Computed values

compound & symmetry & functional & volume [Å³ per atom] & experiment \\
\hline
Mg2Cd3S4Se & R3m & PBEsol & 24.5 & - \\
ordered Cu$_2$Sn$_{0.5}$Ge$_{0.5}$Te$_3$ & Cm, monoclinic & LDA & 26.7 & - \\
Li2Ta3N5 & C2/m & r2SCAN+D3(BJ) & 9.8 & - \\
ordered Ga$_{0.25}$Al$_{0.75}$As$_{0.25}$P$_{0.25}$Sb$_{0.5}$ & Cm, monoclinic & PBEsol & 25.1 & - \\
Hf$_2$Zr$_2$C & C2/m, monoclinic & HSE06 & 19.3 & - \\
NbV$_3$Rh$_4$In$_2$ & Amm2, orthorhombic & HSE06 & 15.2 & - \\
Ir$_4$Sn$_3$Pb & Imm2, orthorhombic & MACE-MPA-0 (machine-learned potential) & 20.4 & - \\
YCuMoWO$_8$ & P1, triclinic & BEEF-vdW & 13.4 & - \\
ordered Sr$_{0.8}$Ca$_{0.2}$Te & I4/mmm, tetragonal & PBEsol & 35.1 & - \\
ZnSb$_2$ & P2$_1$/c, monoclinic & HSE06 & 31.4 & - \\
ZrIrGe & Pnma, orthorhombic & r2SCAN+rVV10 & 16.6 & - \\
ZrGe$_2$ & P2$_1$/m, monoclinic & r2SCAN & 18.2 & ZrGe2 (Cmcm): volume 17.78 Å³/atom (diffraction) \\